Computed values

## YCu3CrTc3O12 in R-3
r²SCAN+U+rVV10 results
mean atomic volume: 10 Å³ per atom

## monoclinic Hf1 N3 Ni1 Y1 in C2, no. 5
r2SCAN results
mean atomic volume: 12 Å³ per atom

## tetragonal Fe1 Rh1 Si2 Y1 in P4/nmm, no. 129
r2SCAN results
mean atomic volume: 16 Å³ per atom

## monoclinic Fe1 Se1 in P2/c, no. 13
r²SCAN+rVV10 results
mean atomic volume: 21 Å³ per atom
measured: Fe1 Se1 (P4/nmm): volume 19.66 Å³/atom (295 K, diffraction)

## monoclinic Sc1 Se2 in C2/m, no. 12
r²SCAN+rVV10 results
mean atomic volume: 24 Å³ per atom

## trigonal As2 Ge4 Mn1 Sr3 in P3̄m1, no. 164
r2SCAN results
mean atomic volume: 26 Å³ per atom

## orthorhombic Ca2 Ni1 Si3 in Fmmm, no. 69
r2SCAN results
mean atomic volume: 20 Å³ per atom

## triclinic Mn3 O6 Sc1 in P1, no. 1
r2SCAN results
mean atomic volume: 10 Å³ per atom

## monoclinic Mg1 N6 Ni1 Ti4 in P2₁/m, no. 11
r2SCAN results
mean atomic volume: 10 Å³ per atom

## trigonal O1 S3 Sn2 in P3̄m1, no. 164
r²SCAN+rVV10 results
mean atomic volume: 20 Å³ per atom

## cubic Sr1 W3 in Pm3̄n, no. 223
r2SCAN results
mean atomic volume: 19 Å³ per atom

## Ru7C in P3m1
r2SCAN results
mean atomic volume: 13 Å³ per atom

## monoclinic Ni1 Si4 Zr4 in C2/m, no. 12
r2SCAN results
mean atomic volume: 17 Å³ per atom

## Bi2Cu2Se5 in C2/m
r²SCAN+rVV10 results
mean atomic volume: 25 Å³ per atom

## monoclinic NaAgSn₂F₁₀·2H₂O in C2/m, no. 12
r2SCAN results
mean atomic volume: 17 Å³ per atom

## orthorhombic Ba1 Cu1 Ga1 P2 in Pnma, no. 62
r2SCAN results
mean atomic volume: 20 Å³ per atom

## Ni2Pd16B3 in C2/m
r2SCAN results
mean atomic volume: 14 Å³ per atom

## orthorhombic La2 Te5 V1 in Pbam, no. 55
r²SCAN+rVV10 results
mean atomic volume: 30 Å³ per atom

## monoclinic Co1 Pt2 Te4 in C2/m, no. 12
r²SCAN+rVV10 results
mean atomic volume: 22 Å³ per atom

## hexagonal C2 W3 in P6₃/mmc, no. 194
r2SCAN results
mean atomic volume: 12 Å³ per atom

## monoclinic Cr1 S1 in C2/c, no. 15
HSE06 results
mean atomic volume: 17 Å³ per atom
measured: Cr1 S1 (P63/mmc): volume 14.81 Å³/atom (diffraction)

## tetragonal Ag16 F48 Mn1 Zn15 in I4/mmm, no. 139
r2SCAN results
mean atomic volume: 13 Å³ per atom

## hexagonal Cu3 P1 in P6₃cm, no. 185
r²SCAN+rVV10 results
mean atomic volume: 12 Å³ per atom
measured: volume 12.61 Å³/atom (diffraction)

## hexagonal Cl1 Er1 H2 in P6/mmm, no. 191, no spin
r²SCAN+rVV10 results
mean atomic volume: 16 Å³ per atom

## monoclinic Br2 Fe2 S1 in Cm, no. 8
r²SCAN+rVV10 results
mean atomic volume: 21 Å³ per atom

## monoclinic Bi5 Sn3 Tb1 in Pm, no. 6
r²SCAN+rVV10 results
mean atomic volume: 33 Å³ per atom

## orthorhombic B12 Mn1 Si2 in Pnma, no. 62
r2SCAN results
mean atomic volume: 9 Å³ per atom

## rhombohedral N3 Sc1 Zn3 in R3̄, no. 148
r2SCAN results
mean atomic volume: 12 Å³ per atom

## La2Zn3P4 in Pmc21
r²SCAN+rVV10 results
mean atomic volume: 20 Å³ per atom

## orthorhombic Mn6 Nb1 V2 in Fmmm, no. 69
r2SCAN results
mean atomic volume: 15 Å³ per atom

## rhombohedral Cu1 Nb1 O3 in R3c, no. 161
r²SCANh results
mean atomic volume: 11 Å³ per atom
measured: Cu1 Nb1 O3 (C2/m): volume 13.54 Å³/atom (diffraction)

## NaAgXeO2 in P-1
r2SCAN results
mean atomic volume: 24 Å³ per atom